Calculated properties

At the DFT (PBE) level, NaV2O4 (C2/m, No. 12) shows a max. atomic moment of 1.03 Bohr magnetons, a saturation magnetisation μ_0M_s of 0.00 T, a magnitude of the spin polarization at the Fermi level of 0.0 % and a lowest energy among non-FM spin configurations, referenced to FM of -2 meV per magnetic atom.
According to DFT (PBE), Cr2NiSi6 (C222, No. 21) has a net magnetization of 0.0 μ_B/atom.
At the HSE06 hybrid DFT level, KLuO2 (R-3m, No. 166) shows a calculated minimum direct band gap of 5.56 eV.
According to r2SCAN+rVV10, Li5In2Te (P3m1) has a net magnetization of 0.0 μ_B/atom.
At the r2SCAN+rVV10 level, LiHS (Ama2, No. 40) shows a ΔHf of -0.9 eV atom⁻¹. Experimentally, LiHS (phase not stated) has a formation enthalpy of -254.4 kJ/mol.
According to r2SCAN meta-GGA, MgZrF6 (Fm-3m) has a calculated energy band gap of 7.6 eV.
At the r2SCAN meta-GGA level, HfIr (Cmcm, No. 63) shows a ΔHf of -1.0 eV atom⁻¹. When HfIr (phase not stated) is measured, the formation enthalpy is -196.1 kJ/mol (crystal structure not reported).
According to r2SCAN meta-GGA, ScZrTe2 (P6_3/mmc, No. 194) has a shear elastic modulus of 54 GPa and an elastic modulus (E) of 133 GPa.
At the r2SCAN meta-GGA level, PbHgF8 (P4/mbm, No. 127) shows a net magnetization of 0.0 μ_B/atom.
According to r2SCAN meta-GGA, Cu3MgO4 (P-1, No. 2) has a net magnetization of 0.0 μ_B/atom.
According to DFT (PBE), Cs5CrS4 (P4_2/nmc, No. 137) has a ρ_calc of 3.36 g cm⁻³, an E_hull (compound itself excluded from the hull) of 63 meV/atom and a cohesive energy of 2.92 eV atom⁻¹.
According to DFT (PBE), TaNi3 (I4/mmm, No. 139) has a ΔHf of -0.3 eV atom⁻¹.
At the r2SCAN meta-GGA level, LiCa9 (R-3m, No. 166) shows a cell volume per atom of 42 Å³/atom.
At the r2SCAN+rVV10 level, RbOH·2H2O (I4mm, No. 107) shows a cell volume per atom of 9 Å³/atom.
According to r2SCAN meta-GGA, Ni3BeGa2 (P4/mmm, No. 123) has a ΔHf of -0.4 eV atom⁻¹.
At the r2SCAN meta-GGA level, HgTe (P2/c, No. 13) shows a ΔHf of -0.1 eV atom⁻¹. In the lab, HgTe (F-43m) shows a formation enthalpy of -7.6 kcal/mol (298 K).
According to r2SCAN+rVV10, FeWN2 (P6_3/mmc, No. 194) has a max. atomic moment of 3.41 Bohr magnetons, a saturation magnetisation μ_0M_s of 1.20 T, a magnitude of the spin polarization at the Fermi level of 100 % and a lowest energy among non-FM spin configurations, referenced to FM of 18 meV per magnetic atom.
At the r2SCAN+rVV10 level, In4BrCl3 (R3, No. 146) shows a net magnetization of 0.0 μ_B/atom.
According to r2SCAN meta-GGA, CaCu3Co4O12 (Immm) has a ρ_calc of 5.81 g cm⁻³, an E_hull (compound itself excluded from the hull) of 49 meV/atom, a cohesive energy of 4.56 eV atom⁻¹ and a N(EF) of 0.14 per eV per atom.
According to r2SCAN meta-GGA, MnCo3C (Pm-3m, No. 221) has a cell volume per atom of 11 Å³/atom.
At the r2SCAN+U level, YMnFeO4 (P2/m, No. 10) shows a ρ_calc of 4.87 g cm⁻³ and an E_hull (compound itself excluded from the hull) of 16 meV/atom.
At the r2SCAN+D4 level, SbAs2S3I3 (P21) shows a ρ_calc of 4.36 g cm⁻³.
According to DFT (PBE), NaAg3O2 (Ibam, No. 72) has a ρ_calc of 6.32 g cm⁻³, an E_hull (compound itself excluded from the hull) of -24 meV/atom and a cohesive energy of 2.96 eV atom⁻¹.
According to r2SCAN meta-GGA, AlSbO2F4 (P2_1/c, No. 14) has a shear elastic modulus of 71 GPa and an elastic modulus (E) of 152 GPa.
At the r2SCAN meta-GGA level, NaLiSO4 (I-4, No. 82) shows a net magnetization of 0.0 μ_B/atom.
At the r2SCAN meta-GGA level, SrPdSnGe2 (I4mm, No. 107) shows a ρ_calc of 6.72 g cm⁻³, a cohesive energy of 3.92 eV atom⁻¹ and a N(EF) of 0.33 per eV per atom.
At the r2SCAN meta-GGA level, BeSiO3 (Ama2, No. 40) shows a net magnetization of 0.0 μ_B/atom.
At the r2SCAN+U level, MnFeF6 (P4/mmm) (remark: the magnetic order is undecided) shows a net magnetization of 0.1 μ_B/atom.
According to r2SCAN meta-GGA, CuSe2O5 (C2/c, No. 15) has a max. atomic moment of 0.64 Bohr magnetons, a saturation magnetisation μ_0M_s of 0.00 T and a lowest energy among non-FM spin configurations, referenced to FM of -29 meV per magnetic atom. Experimentally, CuSe2O5 (C2/c) has an ordered moment of 0.52 μB (for Cu, at 6 K, by neutron diffraction, on a single crystal).
According to r2SCAN meta-GGA, ZrMoPd6 (I41/amd) has a ρ_calc of 11.12 g cm⁻³, an E_hull (compound itself excluded from the hull) of 51 meV/atom, a cohesive energy of 4.92 eV atom⁻¹ and a N(EF) of 0.49 per eV per atom.
At the PBEsol, harmonic level, CsCdAs (P6_3/mmc, No. 194) (element: Cs) shows a lowest Γ-point optical phonon frequency (PBEsol, negative if imaginary) of 36 cm⁻¹, a highest zone-centre vibrational frequency in PBEsol neglecting LO–TO splitting of 188 cm⁻¹, a min ωph(q) over cell-doubling q (PBEsol, < 0 if imaginary) of 21 cm⁻¹, a largest imaginary phonon frequency from PBEsol (shown as negative, 0 if none) of 0 cm⁻¹, a PBEsol highest phonon frequency ω_max of 205 cm⁻¹ and a mean vibrational frequency calculated with the PBEsol functional of 91 cm⁻¹.
At the r2SCAN meta-GGA level, Ti3VFe2P3 (Amm2) shows a max. atomic moment of 1.91 Bohr magnetons, a saturation magnetisation μ_0M_s of 0.00 T, a magnitude of the spin polarization at the Fermi level of 0.0 % and a lowest energy among non-FM spin configurations, referenced to FM of -52.9 meV per magnetic atom.